Computed values

Measurements on SnF4 (I4/mmm) find a volume of 13.01 Å³/atom (diffraction).
Task: estimate the PET-OMAD-S+D3(BJ) (machine-learned potential) result for SnF4 (space group C2/c).
Answer: volume 11.7 Å³ per atom

Q: What does DFT-HSE06 give for potassium hexafluoroaluminate (space group R-3)?
A: The density is 2.698 g/cm³, the mean distance to the nearest neighbour is 2.069 Å, the lattice constant a is 6.165 Å, the lattice constant c is 14.49 Å and the shortest distance from Al to another atom is 1.822 Å.

Q: What does r²SCAN+SOC give for PtLaIn2 (space group Cmcm) (remark: doubtful: it includes the strain energy of another functional's geometry)?
A: The formation energy is -0.89 eV per atom.

Q: What does r²SCAN+SOC give for silver aluminum sulfide (space group Pna21) (uniaxial [001] strain of +3%)?
A: The electron effective mass is 0.24 electron masses.